antifluorite sodium oxide (at 5 GPa) was studied in r²SCAN, where its volume equals 12.9 Å3/atom. As measured, Na2O (Fm-3m) at ambient pressure has a volume of 14.25 Å³/atom (diffraction).